Task: estimate the PET-OMat-S (machine-learned potential) result for a Bi substitutional on Ca ($\mathrm{Bi_{Ca}}$) in CaYCuSTe$_{2}$ (Cmcm) (1/6 substitution).
Answer: substitution energy 4.1 eV

Q: What does HSE06@PBE give for the (010) surface of GeSiO4 (Pc) (7.1 Å film)?
A: The ionization energy is 9.3 eV.

Q: What does HISS give for a Hf substitutional on Zr ($\mathrm{Hf_{Zr}}$) (13-fold site) in Zr$_{3}$Ni$_{2}$Si$_{4}$ (C2/m) (1/9 substitution)?
A: The density of states within about 0.4 eV of the Fermi level is 0.260 states/eV per atom.

Q: What does rVV10 give for a two-dimensional crystal of CaMgSbI (R$\bar{3}$m) (layer count 2)?
A: The mean electron effective mass is 0.27 m_e.

Task: estimate the DFT-PBEsol result for W$_{5}$Ag(100) surface (Cmmm) (9.1 Å slab).
Answer: density of states within about 0.2 eV of the Fermi level 1.033 states/eV per atom

Q: What does DFT-r2SCAN give for Se substituting for S in a sheet of YSI (1 in 12)?
A: The lattice constant a is 4.197 Å, the lattice constant b is 5.369 Å, the height between the outermost atoms is 6.715 Å, the mean distance from the doped site to its 4 nearest neighbours is 2.822 Å and the change in area per atom is 0.537 %.

Q: What does DFT-PBEsol give for a Mo substitutional on Cr ($\mathrm{Mo_{Cr}}$) (site 1 of 2) in AgBiCr$_{2}$O$_{8}$ (I$\bar{4}$) (1/8 substitution)?
A: The substitution energy is -1.0 eV.

Q: What does r2SCAN+D3(BJ) give for a Br substitutional on Se ($\mathrm{Br_{Se}}$) (site 4 of 5) in Hf$_{2}$Zr$_{2}$S$_{3}$Se$_{5}$ (P1) (1/10 substitution)?
A: The substitution energy is -0.2 eV.

Q: What does DFT-r2SCAN give for Zr2Ir6B (Fm-3m)?
A: The volume is 15 Å³/atom.

Q: What does DFT-HSE06 give for the (100) surface of Hg2ZnO3 (Cmc21) (5.3 Å film)?
A: The electron affinity is 3.2 eV.

Q: What does DFT-HSE06 give for a neutral Ga-site vacancy ($\mathrm{V_{Ga}}$) (next to 1 Hf and 8 Ti) in ordered Hf$_{0.5}$Ti$_{1.5}$Ga (Pmc2$_{1}$) (24-site supercell)?
A: The density of states within about 0.4 eV of the Fermi level is 0.723 states/eV per atom.

Q: What does rVV10 give for Nb$_{5}$O$_{2}$ (I4/mmm)?
A: The density of states within about 0.4 eV of the Fermi level is 0.649 states/eV per atom.

Q: What does SevenNet-0 (machine-learned potential) give for Sr$_{3}$SiO (Pnma)?
A: The formation energy is -1.3 eV/atom.

Task: estimate the GW (G₀W₀@r2SCAN) result for Sr$_{4}$NiPd$_{3}$Se$_{8}$ (C2/m).
Answer: computed band gap 0.6 eV

Task: estimate the DFT-r2SCAN result for ZrNbMoN3 (P-3m1).
Answer: density of states within about 0.4 eV of the Fermi level 0.397 states/eV per atom

Task: estimate the DFT-PBEsol result for FeCoPt$_{4}$Ni$_{2}$ (I4/mmm) (remark: without LO-TO splitting).
Answer: highest zone-center phonon frequency 265 cm-1

Q: What does DFT-HSE06 give for SrAu3Sn2 (P-1)?
A: The density of states within about 0.4 eV of the Fermi level is 0.284 states/eV per atom.

Task: estimate the DFT-r2SCAN result for neutral H in an interstitial position ($\mathrm{H_{i}}$) in Ba$_{2}$ScPbO$_{6}$ (Fm$\bar{3}$m) (40-site supercell, all Δμ = 0 relative to the elemental phases).
Answer: formation energy -2.0 eV

Task: estimate the DFT-PBEsol result for the (100) face of Pr-Cu-Cd compound PrCu9Cd2 (P4/mbm) (4.2 Å film).
Answer: density of states within about 0.2 eV of the Fermi level 1.037 states/eV per atom, spin polarisation near the Fermi level 57.55 % and largest spin moment on one atom 2.082 μB

Task: estimate the SOGGA11 result for a Sn substitutional on Al ($\mathrm{Sn_{Al}}$) (9-fold site) in PdAl$_{3}$ (Pnma) (1/24 substitution) (remark: doubtful: it includes the strain energy of another functional's geometry).
Answer: substitution energy 0.4 eV

Q: What does DFT-HSE06 give for ordered GeS$_{0.25}$Se$_{0.75}$ (Pc)?
A: The computed widest gap near the Fermi level is 1.454 eV and the computed gap between filled and empty levels is 1.454 eV.
In experiments on GeS0.25Se0.75 (alloy, Pnma), the band gap is 1.27 eV (nanostructure, diffuse reflectance).

Task: estimate the DFT-PBEsol result for SrMnZrN$_{3}$ (P2$_{1}$/m).
Answer: lowest optical phonon at the zone centre (negative if imaginary) 97.79 cm⁻¹

Q: What does HISS give for Hf$_{2}$TiO$_{6}$ (P4$_{2}$/mnm)?
A: The computed band gap is 5.1 eV.

Q: What does r2SCAN+D3(BJ) give for a Cl substitutional on S ($\mathrm{Cl_{S}}$) (site 4 of 4) in V$_{2}$TaMoS$_{8}$ (P$\bar{6}$m2) (1/24 substitution)?
A: The substitution energy is -0.6 eV.

Task: estimate the DFT-r2SCAN result for Be2Hf (P6/mmm).
Answer: formation energy -0.2 eV/atom

Task: estimate the DFT-PBEsol result for the (010) surface of W2CoNi (C2/m) (5.5 Å film).
Answer: mean distance to the nearest neighbour 2.411 Å, distance between the film's outermost nuclei 3.893 Å and shortest distance between two atoms 2.367 Å

Q: What does PET-OMat-S (machine-learned potential) give for CsVS$_{2}$ (C2/c)?
A: The lowest optical phonon at the zone centre (negative if imaginary) is 37.30 cm⁻¹.

Task: estimate the DFT (LDA) result for CaTi$_{2}$WO$_{8}$ (C2/m) (remark: doubtful: it includes the strain energy of another functional's geometry).
Answer: formation energy -3.1 eV/atom

Q: What does DFT (LDA) give for NiAu$_{2}$(001) surface (C2/m) (6.7 Å slab) (remark: doubtful: it includes the strain energy of another functional's geometry)?
A: The surface energy is 1.8 J/m2.

Task: estimate the DFT-HSE06 result for ZrRuNiIn(110) surface (F$\bar{4}$3m) (6.7 Å slab).
Answer: computed band gap 0.0 eV

Task: estimate the DFT-r2SCAN result for Cu$_{3}$NiTe$_{4}$ (P$\bar{4}$3m).
Answer: density of states within about 0.4 eV of the Fermi level 0.709 states/eV per atom

Q: What does rVV10 give for a Li substitutional on Sn ($\mathrm{Li_{Sn}}$) in 4H-tin disulfide (1/8 substitution) (remark: doubtful: the moment doesn't fit the electron count, so bands are partly filled on this k-mesh)?
A: The net spin moment of the cell is 2.375 μB and the largest spin moment on one atom is 0.314 μB.